Simulation summary

HSE06 hybrid DFT gives CuAuMg6Zn4 (Imm2) a N(E) within ~0.4 eV of E_F of 0.221 states/eV per atom and a highest Gamma-point phonon wavenumber of the calculated cell of 308.2 cm⁻¹.
r2SCAN meta-GGA predicts that rock-salt hafnium carbide has a N(E) within ~0.4 eV of E_F of 0.121 states/eV per atom, a G_H of 197.4 GPa, a Hill Young's modulus E_H of 470.2 GPa, an elastic constant C11 of 530.9 GPa, an elastic constant C12 of 114.7 GPa and an elastic constant C44 of 190.6 GPa. As measured, it has a shear modulus of 179 GPa (rock salt), a Young's modulus of 430 GPa, a C11 of 500 GPa (B1 NaCl, 298 K), a C12 of 114 GPa (B1 NaCl, 298 K) and a C44 of 180 GPa.
GGA-PBEsol gives Ti2TaMoNb2C6 (#5) ((001)-plane biaxial strain: -1.5%) a N(E) within ~0.4 eV of E_F of 0.335 states/eV per atom, an energy relative to the unstrained structure of 9.537 meV atom⁻¹ and an average of the two in-plane principal stresses (tension taken as positive) of -9.897 GPa.
DFT-LDA gives Si11C (#156) a N(E) within ~0.4 eV of E_F of 0.086 states/eV per atom.